[PET-OMat-S (machine-learned potential)] Cd₂AsCl (P3m1, #156), (0001) biaxial strain, ε = +2%: volume = 31.8 Å^3/atom
[PET-MAD-S 1.6+D3(BJ) (machine-learned potential)] carbon dioxide (P6₂22, #180): volume = 8.0 Å^3/atom; vs measured: CO2 (Pa-3): volume 14.82 Å³/atom (150 K, diffraction)
[PBE+D3(BJ)] ZrNI (R-3m): volume = 20.6 Å^3/atom
[DFT (PBE)] VIrSn (P2₁/c, #14): volume = 16.6 Å^3/atom
[rigid-ion Morse (force field)] Ba₂TiSnO₆ (P4/mmm, #123): volume = 13.4 Å^3/atom
[DFT (PBE)] PtNiCu6 (P4/mmm), +1.5% biaxial strain in the (001) plane: volume = 12.4 Å^3/atom
[DFT (PBEsol)] Mg2SnZnO4 (I4mm), at 4 GPa: volume = 11.2 Å^3/atom
[PET-OMat-S (machine-learned potential)] CsLuSeTe (Pmm2): volume = 46.9 Å^3/atom
[DFT (PBE)] fluorite zirconia, under an applied pressure of 6 GPa: volume = 10.9 Å^3/atom; vs measured: ZrO2 (Fm-3m) at ambient pressure: volume 11.34 Å³/atom (diffraction)
[PET-MAD-S 1.6 (machine-learned potential)] scheelite-type sodium lanthanum tungstate (I4̄, #82): volume = 13.8 Å^3/atom
[DFT (PBE)] In₂GaAlO₆ (R3, #146): volume = 11.3 Å^3/atom
[MACE-MPA-0 (machine-learned potential)] Co8CN (Fm-3m): volume = 10.1 Å^3/atom
[DFT (PBEsol)] Ga5P2As3 (R3m), -3% biaxial strain in the (0001) plane: volume = 20.6 Å^3/atom
[PET-MAD-S 1.6 (machine-learned potential)] Sn₃GeSi₂N₈ (Pm, #6), (001) biaxial strain, ε = +2%: volume = 14.0 Å^3/atom
[MACE-MPA-0 (machine-learned potential)] ferric oxide (R3̄c, #167): volume = 10.9 Å^3/atom; vs measured: Fe2O3 (C2/c): volume 10.07 Å³/atom (293 K, diffraction)
[DFT-LDA] Ge₂Sn₃S₅Se₅ (P3m1, #156) (remark: doubtful: it relaxed to a cell whose proportions differ from the given one's by over 8%): volume = 21.9 Å^3/atom
[DFT (PBEsol)] AlSi3 (P-6m2): volume = 14.6 Å^3/atom
[PET-OMAD-S (machine-learned potential)] TlGaSeTe (Fmmm, #69), -0.8% uniaxial strain parallel to [100]: volume = 27.5 Å^3/atom
[r2SCAN meta-GGA] Ti2ZrCN2 (P3m1): volume = 10.7 Å^3/atom
[DFT (PBEsol)] SnSi₉ (I4̄m2, #119): volume = 21.3 Å^3/atom
[r2SCAN meta-GGA] InGa2AlSb4 (R3m), -3% biaxial strain in the (0001) plane: volume = 29.2 Å^3/atom
[DFT (PBEsol)] Eu₂ZnAl₃ (R3̄m, #166): volume = 20.5 Å^3/atom
[DFT (PBEsol)] Hf3CN2 (P2/m), +2% biaxial strain in the (100) plane: volume = 12.0 Å^3/atom
[SevenNet-0 (machine-learned potential)] In₂AlP₂As (P3m1, #156), (0001) biaxial strain, ε = -1.5%: volume = 24.9 Å^3/atom
[PET-OMat-S (machine-learned potential)] TlGa2As3 (I-4m2): volume = 26.4 Å^3/atom
[DFT (PBE)] Pb₂SeTe (R3̄m, #166): volume = 32.6 Å^3/atom
[DFT (PBE)] Re₃Ir (I4/mmm, #139), (001) biaxial strain, ε = +2%: volume = 15.1 Å^3/atom
[GFN1-xTB (tight binding)] fluorite-type nickel disilicide: volume = 15.0 Å^3/atom; vs measured: volume 13.17 Å³/atom (diffraction)
[DFT (PBE)] rhombohedral lanthanum gallate (R3̄c, #167): volume = 12.2 Å^3/atom; vs measured: volume 11.91 Å³/atom (diffraction)
[PET-OMat-S (machine-learned potential)] Ti2Nb2VN5 (I4mm), +2% biaxial strain in the (100) plane: volume = 10.4 Å^3/atom
[DFT (PBE)] CaCuO₂ (P4/mmm, #123), (001) biaxial strain, ε = +2.4%: volume = 12.6 Å^3/atom
[Tersoff (force field)] GeSi₁₃ (R3m, #160), (0001) biaxial strain, ε = -1%: volume = 19.9 Å^3/atom